r2SCAN+SOC gives Ti substituting for Hf (site 2 of 2) in Hf2Zr2WC5 [R3m] (25% Ti) an average DOS within approximately ±0.4 eV of the Fermi level of 0.213 states/eV per atom. GGA-PBEsol predicts that the neutral Pd_Mn defect in MnPd₅Bi [P4/mmm, tetragonal] (28 atoms/cell) has an average DOS within approximately ±0.4 eV of the Fermi level of 0.611 states/eV per atom, a spin polarization near EF of 10.04 %, a total magnetic moment per cell of 13.46 μ_B and a maximum site-projected spin moment of 4.001 μ_B. GGA-PBEsol predicts that the neutral Zr_Al defect in ZrRuAl [P31m, trigonal] (27 atoms/cell) has an average DOS within approximately ±0.4 eV of the Fermi level of 0.664 states/eV per atom. GGA-PBEsol predicts that the neutral V_C defect (site 3 of 4) in ordered W₁.₅Mo₀.₅C [P2/m, monoclinic] (36 atoms/cell) has an average DOS within approximately ±0.4 eV of the Fermi level of 0.497 states/eV per atom. r²SCAN predicts that orthorhombic ditungsten carbide has an average DOS within approximately ±0.4 eV of the Fermi level of 0.465 states/eV per atom. AM05 predicts that La₂CuZn₄Ga₃ [C222, orthorhombic] has an average DOS within approximately ±0.4 eV of the Fermi level of 0.471 states/eV per atom. HSE predicts that the Cl_O defect in Y₃O [R3̄c, rhombohedral] (1 of 8 replaced) has an average DOS within approximately ±0.4 eV of the Fermi level of 0.799 states/eV per atom. r2SCAN+SOC predicts that Ba₂GaAl₄Si₃ [P4̄m2, tetragonal] has an average DOS within approximately ±0.4 eV of the Fermi level of 0.333 states/eV per atom. r2SCAN+rVV10 predicts that the P_O defect (next to 2 Cu) in distrontium cuprate [Immm, orthorhombic] (1 of 15 replaced) has an average DOS within approximately ±0.4 eV of the Fermi level of 0.206 states/eV per atom. HSE12s predicts that MnCoSb [Fm3̄m, cubic] has an average DOS within approximately ±0.4 eV of the Fermi level of 0.383 states/eV per atom, a spin polarization near EF of -33.14 % and a maximum site-projected spin moment of 4.652 μ_B. GGA-PBEsol predicts that Mo₃MnRu₂ [P4/mmm, tetragonal] has an average DOS within approximately ±0.4 eV of the Fermi level of 1.180 states/eV per atom, a spin polarization near EF of -2.65 % and a maximum site-projected spin moment of 0.546 μ_B. HSE gives the neutral V_As defect in Sr₅BiAs₂ [I4/mcm, tetragonal] (32 atoms/cell) an average DOS within approximately ±0.4 eV of the Fermi level of 0.292 states/eV per atom. r2SCAN+SOC predicts that the Al_Mg defect in MgWRh₆ [P4/mmm, tetragonal] (1 of 4 replaced) has an average DOS within approximately ±0.4 eV of the Fermi level of 0.765 states/eV per atom. GGA-PBEsol predicts that the S_Te defect (next to 1 Ge and 2 Sb) in a sheet of GeSbTe₃ (x_S = 16.7%) has an average DOS within approximately ±0.4 eV of the Fermi level of 0.465 states/eV per atom. GGA-PBEsol gives a neutral Zr interstitial in ScZrPd4Ga2 [P-6m2] (32-atom cell) an average DOS within approximately ±0.4 eV of the Fermi level of 0.521 states/eV per atom. r2SCAN+SOC gives ScCuGa₂ [Cmcm, orthorhombic] an average DOS within approximately ±0.4 eV of the Fermi level of 0.371 states/eV per atom. r2SCAN+SOC gives Ag₂AlTeSe₄ [P1, triclinic] an average DOS within approximately ±0.4 eV of the Fermi level of 0.356 states/eV per atom. SOGGA predicts that Cu2Sb-type MnAlGe [P4/nmm] has an average DOS within approximately ±0.4 eV of the Fermi level of 0.558 states/eV per atom, a spin polarization near EF of -37.09 % and a maximum site-projected spin moment of 1.813 μ_B. In the lab, MnAlGe (P4/nmm) shows an ordered moment of 1.4 μB (powder, for Mn, neutron diffraction). HSEsol gives P substituting for Bi in InBi [P4/nmm] (1 in 16) an average DOS within approximately ±0.4 eV of the Fermi level of 0.242 states/eV per atom. HSE gives MgRh2BiO6 [R3] an average DOS within approximately ±0.4 eV of the Fermi level of 0.239 states/eV per atom. mTASK predicts that Pt2In3 [C2/m] has an average DOS within approximately ±0.4 eV of the Fermi level of 0.198 states/eV per atom. MS-PBEl gives the Yb_Sc defect in Sc₂IrO₆ [P4₂/mnm, tetragonal] (1 of 8 replaced) an average DOS within approximately ±0.4 eV of the Fermi level of 0.610 states/eV per atom. GGA-PBEsol gives Cd substituting for Sn (next to 2 Ag, 1 Au and 3 Pd) in Pd3Au2AgSn6 [C2/m] (1 in 18) an average DOS within approximately ±0.4 eV of the Fermi level of 0.372 states/eV per atom. GGA-PBEsol predicts that Ni₄AuIn [F4̄3m, cubic] (remark: not the ground state; doubtful) has an average DOS within approximately ±0.4 eV of the Fermi level of 1.053 states/eV per atom. r²SCAN predicts that the neutral Mo_Hf defect in Hf₂Mo₄CN₅ [C2, monoclinic] (36 atoms/cell) has an average DOS within approximately ±0.4 eV of the Fermi level of 0.345 states/eV per atom. GGA-PBEsol gives La2Sc [Immm] an average DOS within approximately ±0.4 eV of the Fermi level of 1.491 states/eV per atom. vdW-DF-cx gives the Au_Pt defect (site 2 of 3) in V₄MoPt₅ [P4/mmm, tetragonal] (x_Au = 10%) an average DOS within approximately ±0.4 eV of the Fermi level of 0.852 states/eV per atom. HISS predicts that a neutral Ag-on-Al antisite in Ag2AlTe3 [Cc] (36-atom cell) has an average DOS within approximately ±0.4 eV of the Fermi level of 0.436 states/eV per atom. r2SCAN+SOC predicts that ScTa5Nb10C8 [P3m1] (middle pair) has an average DOS within approximately ±0.4 eV of the Fermi level of 0.437 states/eV per atom. MS2 gives ZrNb2N3 [R32] an average DOS within approximately ±0.4 eV of the Fermi level of 0.328 states/eV per atom. BEEF-vdW gives the neutral Co_Cu defect (next to 5 Al, 2 Co and 4 Cu) in CoCu₅Al₄ [C2/m, monoclinic] (30 atoms/cell) an average DOS within approximately ±0.4 eV of the Fermi level of 0.535 states/eV per atom, a spin polarization near EF of -36.64 %, a total magnetic moment per cell of 4.703 μ_B and a maximum site-projected spin moment of 1.267 μ_B. r2SCAN+SOC gives Hf₂FeSi₂ [C2/m, monoclinic] an average DOS within approximately ±0.4 eV of the Fermi level of 0.497 states/eV per atom.